Calculated properties

Within GW (G₀W₀@PBE), aluminum orthotantalate [No. 115] is found to have a computed bandgap of 4.54 eV. Pt2Cu [I4/mmm] was studied in DFT-PBEsol, where its computed bandgap equals 0.00 eV. InGaN2 [No. 160] (ε_biax = +0.75% in the (0001) plane) was studied in revPBE+D3, where its computed bandgap equals 0.23 eV. When In0.5Ga0.5N (alloy, wurtzite, P63mc) is measured, the band gap is 1.75 eV (film, 295 K, optical absorption). Pb3HfZr2O9 [P3m1] was studied in LAK, where its computed bandgap equals 3.65 eV.